First-principles data

At the DFT-PBEsol level, a thin (001)-oriented layer of Al2Cu (about 13 Å thick ({111} on the underlying cubic axes), with Ni for the outermost Cu) shows a density of states within about 0.2 eV of the Fermi energy of 0.431 states/eV per atom.
According to DFT (LDA), the (1 0 0) face of tetragonal Ga5Mo2 (P4/mbm) (13.7 Å film) has a density of states within about 0.2 eV of the Fermi energy of 0.565 states/eV per atom.
According to DFT-PBEsol, the (11-20) surface of La2CoNi (R3m) (8.1 Å film) (remark: doubtful: the cell's symmetry or starting geometry may have kept it from a lower structure) has a density of states within about 0.2 eV of the Fermi energy of 0.768 states/eV per atom.
At the DFT (LDA) level, a freestanding sheet of monoclinic AlTe4V (P2/m) (1 layer) shows a density of states within about 0.2 eV of the Fermi energy of 0.642 states/eV per atom and a degree of spin polarisation around EF of 48.43 %.
At the PBE+D3 level, the (1 0 0) face of tetragonal CuLaSb2 (P4/nmm) (6.6 Å film) (remark: doubtful) shows a density of states within about 0.2 eV of the Fermi energy of 0.559 states/eV per atom.
According to DFT-PBE, tetragonal CaCu2Si2 (I4/mmm) has a density of states within about 0.2 eV of the Fermi energy of 0.308 states/eV per atom.
At the DFT-PBEsol level, the (1 0 0) face of orthorhombic MoTaW (Fmm2) (4.8 Å film) shows a density of states within about 0.2 eV of the Fermi energy of 1.408 states/eV per atom.
At the DFT-PBEsol level, tetragonal Au4V (I4/m) shows a density of states within about 0.2 eV of the Fermi energy of 0.898 states/eV per atom, a degree of spin polarisation around EF of 71.32 % and a maximum site-projected spin moment of 1.655 Bohr magnetons. Measurements on it find an ordered moment of 1 μB (for V, pulsed-field magnetization).
According to DFT-PBEsol, the (001) surface of FeB-type TiSi (Pnma) (7.4 Å film) has a density of states within about 0.2 eV of the Fermi energy of 1.039 states/eV per atom.
At the DFT-PBEsol level, the (11-20) face of trigonal FeMnTe2 (P-3m1) (4.1 Å film) shows a density of states within about 0.2 eV of the Fermi energy of 1.576 states/eV per atom, a degree of spin polarisation around EF of -14.88 % and a maximum site-projected spin moment of 3.453 Bohr magnetons.
At the DFT-PBE level, a freestanding sheet of monoclinic Se3TeZr2 (Cm) (1 layer) (remark: doubtful) shows a density of states within about 0.2 eV of the Fermi energy of 0.136 states/eV per atom.
According to PW91, a thin (010)-oriented layer of Ga8PtZn (about 12 Å thick (on the ordered crystal's own axes), with Ge for the outermost Ga) has a density of states within about 0.2 eV of the Fermi energy of 0.433 states/eV per atom.